{"formula": "MnFeGa12", "sg": "Amm2, no. 38", "case": "Ga-site Zn (Zn_Ga) (next to 1 Fe and 10 Ga), 1-in-24 replacement", "xc": "r2SCAN+SOC", "remark": "doubtful: the cells may differ in a second way, such as a distortion that only some of them made, so their differences needn't come from the stated change", "density of states within about 0.4 eV of the Fermi level [states/eV per atom]": 0.299}
{"formula": "In5P3AsSb", "sg": "Cm, no. 8", "case": "neutral O interstitial defect (O_i), periodic cell with 30 atoms", "xc": "hybrid DFT (HSE06)", "computed widest gap near the Fermi level [eV]": 0.785, "computed gap between filled and empty levels [eV]": 0.785}
{"formula": "In2TeSe", "sg": "P63mc", "xc": "r2SCAN+D3(BJ)", "volume [Å³ per atom]": 33}
{"formula": "Mg2Cd3S4Se", "sg": "Imm2, no. 44", "xc": "PET-OMat-S (machine-learned potential)", "bulk modulus [GPa]": 52}
{"formula": "CoCu2Al2", "sg": "I4mm, no. 107", "xc": "hybrid DFT (HSE06)", "density of states within about 0.4 eV of the Fermi level [states/eV per atom]": 0.259, "spin polarisation near the Fermi level [%]": -33.26, "largest spin moment on one atom [μB]": 1.606}
{"formula": "Ba4Ca3MgGe4", "sg": "Pm, no. 6", "xc": "hybrid DFT (HSE06)", "energy of mixing from BaCaGe and BaMgGe in the Pnma structure [meV/atom]": 8.285}
{"formula": "VPt4S3Se7", "sg": "Cm, no. 8", "case": "nanosheet, thickness 1 layer", "xc": "r2SCAN+D3(BJ)", "formation energy [eV per atom]": -0.4}
{"formula": "RbLiZnO2", "sg": "C2/m, no. 12", "case": "(100) face, 14.3 Å thin film", "xc": "HISS", "remark": "doubtful: it includes the strain energy of another functional's geometry", "surface energy [J/m²]": 0.6}
{"formula": "Ga6Te2Se3S", "sg": "Cm, no. 8", "xc": "r2SCAN+D3(BJ)", "computed smallest direct gap [eV]": 1.603}
{"formula": "Pd3Au3Ag3In5Sn", "sg": "R3, no. 146", "xc": "r2SCAN+SOC", "density of states within about 0.4 eV of the Fermi level [states/eV per atom]": 0.353}
{"formula": "CdCl2", "sg": "R-3m, no. 166", "xc": "vdW-DF-cx", "computed band gap [eV]": 3.4, "observed": "band gap 6.4 eV (single crystal, near-normal-incidence reflectance)"}
{"formula": "Pd2Bi", "sg": "P-62m, no. 189", "xc": "DFT (r2SCAN)", "volume [Å³ per atom]": 19}
{"formula": "CdNb2O6", "sg": "Amm2, no. 38", "xc": "SCAN", "remark": "doubtful: it includes the strain energy of another functional's geometry", "formation energy [eV per atom]": -2.4}
{"formula": "In3N2P", "sg": "P1, no. 1", "case": "neutral In self-interstitial (In_i), 24-atom host supercell, chemical potentials taken from the elemental phases", "xc": "hybrid DFT (HSE06)", "formation energy [eV]": 4.1}
{"formula": "Sc4Hf5ZrCo4", "sg": "P1, no. 1", "xc": "PET-OMat-S (machine-learned potential)", "shear modulus (Hill average) [GPa]": 33.49, "Young's modulus (Hill average) [GPa]": 89.42, "highest zone-centre vibration of the computed cell [cm⁻¹]": 199.5, "energy of mixing from Sc2Zr3Co2 and Sc2Hf3Co2 in the C2/m structure [meV/atom]": 1.582, "Poisson's ratio (Hill average)": 0.335, "longitudinal speed of sound in a polycrystal [km/s]": 3.964}
{"formula": "Mg6Sn5Bi", "sg": "Immm, no. 71", "case": "(001) face, 21.7 Å thin film", "xc": "DFT (r2SCAN)", "work function [eV]": 3.9}
{"formula": "Sc5SbSe5", "sg": "C2/m, no. 12", "xc": "MACE-MPA-0 (machine-learned potential)", "volume [Å³ per atom]": 23}
{"formula": "CaAu8Al4", "sg": "C2/m, no. 12", "case": "neutral Al vacancy (V_Al), periodic cell with 26 atoms", "xc": "DFT (r2SCAN)", "density of states within about 0.4 eV of the Fermi level [states/eV per atom]": 0.330}
{"formula": "CaAsP2", "sg": "P-1", "xc": "hybrid DFT (HSE06)", "formation energy [eV per atom]": -0.6}
{"formula": "ScFeCo2Sb2", "sg": "Pmn2_1, no. 31", "xc": "DFT-PBEsol", "density of states within about 0.4 eV of the Fermi level [states/eV per atom]": 0.507, "spin polarisation near the Fermi level [%]": 39.93, "shear modulus (Hill average) [GPa]": 59.21, "Young's modulus (Hill average) [GPa]": 154.7, "largest spin moment on one atom [μB]": 2.696, "Poisson's ratio (Hill average)": 0.306}
{"formula": "MnFeAl", "sg": "P4/nmm, no. 129", "case": "(101) face, 10.7 Å thin film", "xc": "DFT-PBEsol", "magnetic moment [μB per atom]": 0.8}
{"formula": "Au2CuSn3", "sg": "Cmcm, no. 63", "xc": "hybrid DFT (HSE06)", "density of states within about 0.4 eV of the Fermi level [states/eV per atom]": 0.319}
{"formula": "MgPdCuO4", "sg": "Imma, no. 74", "case": "neutral Mg on the Pd site (Mg_Pd), 28-atom host supercell, chemical potentials taken from the elemental phases", "xc": "r2SCAN+D3(BJ)-ATM", "formation energy [eV]": -4.2}
{"formula": "Ru3CoRh2Al6", "sg": "Cmmm, no. 65", "xc": "HISS", "density of states within about 0.4 eV of the Fermi level [states/eV per atom]": 0.238}